At the SevenNet-l3i5 (machine-learned potential) level, Rh₂In₂Sn (space group P3̄m1, trigonal) (+3% biaxial (0001) strain at constant perpendicular cell length) shows a strain-induced change in total energy of 24.86 meV atom⁻¹ and a mean in-plane normal stress in the tension-positive convention of 6.200 GPa.
At the HLE16 level, Mg₂SiSe₄ (space group I4̄2m, tetragonal) shows a one-third of the trace of the high-frequency dielectric tensor of 3.944, a mean long-wavelength refractive index of 1.986 and a birefringence (ne − no) of 0.006.
According to PET-OMat-S (machine-learned potential), ZrTiGe (space group I4/mmm, tetragonal) has a ΔHf of -0.7 eV atom⁻¹.
At the HISS+SOC level, WMoRu5Ir (space group Amm2) shows a calculated energy band gap of 0.0 eV.
At the SevenNet-0 (machine-learned potential) level, Na₂BiInTe₄ (space group P2/m, monoclinic) shows a lowest zone-centre optic mode frequency (negative when imaginary) of 30.84 cm⁻¹.
At the DFT (PBEsol) level, KRbAsOF5 (space group Imm2) shows an electron band mass of 0.83 mₑ.
At the DFT (PBEsol) level, CaYZn₄ (space group F4̄3m, cubic) shows a ΔHf of -0.3 eV atom⁻¹.
According to EAM (force field), Ta3Mo5 (space group Fmmm) has an average volume per atom of 16 Å³ per atom.
At the DFT (PBEsol) level, NbRu (space group Pmmn, orthorhombic) shows an electronic density of states near the Fermi level (within about 0.2 eV) of 1.319 states/eV per atom and an average Fermi velocity of 3.565 10⁵ m/s.
According to rVV10, InGeCrF₆ (space group P3, trigonal) (-1.5% [112̄0] uniaxial strain) has a calculated energy band gap of 2.1 eV.
At the PET-OMat-S (machine-learned potential) level, YNb₂Ru₃ (space group P4/mmm, tetragonal) shows a VRH shear modulus G of 56.85 GPa, a Young's modulus E in the Hill approximation of 151.2 GPa, a second-order elastic constant C11 of 279.8 GPa, a second-order elastic constant C12 of 97.38 GPa, a second-order elastic constant C13 of 112.0 GPa and a second-order elastic constant C33 of 165.6 GPa.
At the B1WC level, Cu₂ZnSnS₄ (space group I4̄, tetragonal) shows a calculated smallest valence-to-conduction band gap at the same k-point of 1.214 eV.
At the hybrid DFT (HSE06) level, ordered Sn₀.₂₅Ge₀.₇₅ (space group I4̄2d, tetragonal) (remark: doubtful) shows a calculated energy band gap of 0.2 eV.
At the hybrid DFT (HSE06) level, Cs3Bi2Br9 (space group P-3m1) (+1.5% biaxial strain in the (0001) plane) shows a strain perpendicular to the (0001) plane of -1.056 %.
According to DFT (PBEsol), Ta₂Ag (space group P4/nmm, tetragonal) has a calculated energy band gap of 0.0 eV.
According to vdW-DF3-opt1, BaZnO₂ (space group R3̄m, rhombohedral) has an average volume per atom of 22 Å³ per atom. As measured, BaZnO2 (P3121) has a volume of 16.84 Å³/atom (diffraction).
At the DFT (PBEsol) level, Zr₂Pd₄HgAu (space group Cmmm, orthorhombic) shows a calculated energy band gap of 0.0 eV.
According to HSE12, LiCu₂BiS₄ (space group I4̄2m, tetragonal) (remark: doubtful) has a calculated energy band gap of 0.7 eV.
At the MS2 level, ordered Sn₀.₁₂₅Ge₀.₇₅Si₀.₁₂₅ (space group P3m1, trigonal) shows a calculated energy band gap of 0.0 eV.
At the DFT (r2SCAN) level, Zr3Ti3CoSe2 (space group P-62m) shows an e-ph resistivity at 300 K (I ∥ ab) of 219.5 μΩ·cm, a c-axis electron-phonon resistivity at 300 K of 27.59 μΩ·cm, an electron-phonon coupling parameter of 0.429 and an electronic mean free path at T = 300 K of 3.419 nm.
According to DFT (PBEsol), CsAgCdO2 (space group C2/m) has a lowest zone-centre optic mode frequency (negative when imaginary) of -26.77 cm⁻¹.
At the MACE-MPA-0 (machine-learned potential) level, CaRuCoAs₂ (space group I4̄m2, tetragonal) (remark: doubtful: it relaxed to a cell whose proportions differ from the given one's by over 8%) shows an average volume per atom of 18 Å³ per atom.
At the r2SCAN+D3(BJ)-ATM level, AgAs₃ (space group R3̄m, rhombohedral) shows a ΔHf of 0.2 eV atom⁻¹.
According to DFT (PBEsol), Hg₂Sn₂Bi₃As (space group C2, monoclinic) (remark: doubtful: the cell and its end members may not have kept one structure) has a ΔH_mix relative to HgSnAs₂ (I4̄2d) and HgSnBi₂ (I4̄2d) of -6.579 meV atom⁻¹.
At the DFT (PBEsol) level, Sn₂Ge₃C (space group P3m1, trigonal) shows an electronic density of states near the Fermi level (within about 0.2 eV) of 0.148 states/eV per atom, a VRH shear modulus G of 37.29 GPa, a Young's modulus E in the Hill approximation of 94.84 GPa, a second-order elastic constant C11 of 118.2 GPa, a second-order elastic constant C12 of 46.46 GPa and a second-order elastic constant C13 of 35.84 GPa.
According to PET-OMat-S+D3(BJ) (machine-learned potential), ordered In₀.₄Ga₀.₆P₀.₈As₀.₂ (space group Imm2, orthorhombic) has a VRH shear modulus G of 38.12 GPa, a Young's modulus E in the Hill approximation of 96.75 GPa, a maximum phonon frequency at Γ (simulation cell) of 369.2 cm⁻¹, a Poisson's ratio (Voigt–Reuss–Hill average) of 0.269, a theoretical Vickers hardness (Hv, empirical model) of 5.756 GPa and an aggregate compressional wave velocity VP of 5.085 km s⁻¹.
At the DFT (PBEsol) level, D03 Fe₃Al (+1.2% biaxial strain parallel to (111)) (remark: without LO-TO splitting) shows a maximum zone-center phonon frequency (no LO-TO splitting) of 370 cm⁻¹.
According to hybrid DFT (HSE06), Ba₂Sr₂As₂O (space group I4/mmm, tetragonal) has a calculated smallest valence-to-conduction band gap at the same k-point of 1.190 eV.
According to DFT (r2SCAN), In₃GaAl₂As₆ (space group P3m1, trigonal) has a hole eff. mass (directional harmonic avg.) of 0.130 mₑ.
At the MACE-MPA-0 (machine-learned potential) level, LiZn₂InSe₄ (space group I4̄2m, tetragonal) shows a VRH shear modulus G of 19.97 GPa, a Young's modulus E in the Hill approximation of 51.89 GPa, a second-order elastic constant C11 of 56.67 GPa, a second-order elastic constant C12 of 34.24 GPa, a second-order elastic constant C13 of 35.95 GPa and a second-order elastic constant C33 of 63.92 GPa.
According to MACE-MPA-0 (machine-learned potential), ZrTi₂Ni₃Si₃ (space group P3m1, trigonal) (+1.5% biaxial strain parallel to (0001)) has an average volume per atom of 15 Å³ per atom.
At the MACE-MPA-0 (machine-learned potential) level, MoB₃ (space group R3̄m, rhombohedral) shows a lowest zone-centre optic mode frequency (negative when imaginary) of 183.5 cm⁻¹.